Calculated properties

tetragonal yttrium tantalate (YTaO4) [P-4m2], at 10 GPa | PBE | atomic volume: 11 Å³/atom [measured: YTaO4 (P2/c) at ambient pressure: volume 12.22 Å³/atom (diffraction)]
tetragonal SnHfPb2O6 [P4/mmm], at 20 GPa | PBE | calculated minimum direct band gap: 2.486 eV
tetragonal Ir2GdKSe6 [P4/mmm] | PET-OMat-S (machine-learned potential) | elastic constant C44: 12.04 GPa | Voigt-Reuss-Hill Poisson ratio ν_VRH: 0.393 | polycrystalline longitudinal elastic wave velocity vl: 3.756 km/s | shear sound speed (polycrystalline): 1.577 km/s | Debye characteristic temperature from elastic data: 184.5 K
orthorhombic NiLiGe2O6 [C222] | r²SCAN | calculated k-mesh bandgap (can be wider than the actual bandgap, values under 0.1 eV given as 0): 1.13 eV
hexagonal TlNa2BC2 [P-6m2] | PBE | calculated band gap: 0.0 eV
trigonal hafnium carbide (HfC) [P3m1] | LDA | atomic volume: 13 Å³/atom
orthorhombic ordered Ta0.5Nb0.5N [Imm2] | PBEsol | mass per unit volume: 11.79 g/cc | average distance from each atom to its closest neighbor: 2.205 Å | a: 2.886 Å | lattice parameter b: 2.886 Å | c: 10.21 Å | average of the 6 shortest interatomic distances from the N site: 2.218 Å
monoclinic GeSi2N4 [P2_1/m], +0.8% biaxial strain in the (001) plane | PBE | longest Ge bond length in the first coordination shell: 1.879 Å | perpendicular strain ε⊥ along the (001) normal: -0.597 %
trigonal Zn6HgBeS8 [P3m1] | LDA (remark: doubtful: it includes the strain energy of another functional's geometry) | ΔEf: -0.8 eV atom⁻¹
tetragonal Ni2NH [P-4m2], at 16 GPa | PBEsol | volume change: -6.969 %
TiWGe2Si2 [C2] | RPBE (remark: doubtful: it includes the strain energy of another functional's geometry) | ΔEf: -0.2 eV atom⁻¹
hexagonal Bi2CoHf6 [P-62m] | PET-OMAD-S (machine-learned potential) | atomic volume: 21 Å³/atom
tetragonal GaTlSeTe [P4/mbm] | AM05 (remark: doubtful: it includes the strain energy of another functional's geometry) | ΔEf: -0.4 eV atom⁻¹
orthorhombic PdPtCoMn [Pmm2], -1.5% uniaxial strain along [100] | PET-OMat-S (machine-learned potential) | atomic volume: 14 Å³/atom
rhombohedral MgCaOS [R3m], at 5 GPa | PBE | atomic volume: 15 Å³/atom
monoclinic lithium niobate (LiNbO3) [P2_1/c] | PBEsol | calculated minimum direct band gap: 3.441 eV [measured: LiNbO3 (R3c): smallest direct gap 4.3 eV (single crystal, 298 K, direct transition)]
orthorhombic PtRuSr [Imma] | PBE | atomic volume: 20 Å³/atom
cubic nickel germanide (NiGe) [F-43m] | PBE (remark: doubtful: it includes the strain energy of another functional's geometry) | ΔEf: 0.3 eV atom⁻¹
orthorhombic zinc monoarsenide (ZnAs) [Pbca] | HSE06 (remark: doubtful: the k-points may have missed a band edge, or a crossing of bands) | calculated minimum direct band gap: 1.305 eV
Ba2HfSi2O8 [P4bm] | MACE-MPA-0 (machine-learned potential) | atomic volume: 16 Å³/atom
tetragonal Pd3CoSi4 [P4mm] | PBEsol | atomic volume: 13 Å³/atom
trigonal Pb2SnSeTe2 [P-3m1], +1.2% uniaxial strain along [11-20] | r²SCAN | average lateral strain: -0.359 %
Zr4C3N [R-3m], -0.75% biaxial strain in the (0001) plane | PBEsol | perpendicular strain ε⊥ along the (0001) normal: 0.425 %
Sn7ZnO8 [Pmm2], -1% biaxial strain in the (001) plane | r²SCAN+D3(BJ) | longest O bond length in the first coordination shell: 2.237 Å | perpendicular strain ε⊥ along the (001) normal: 0.512 %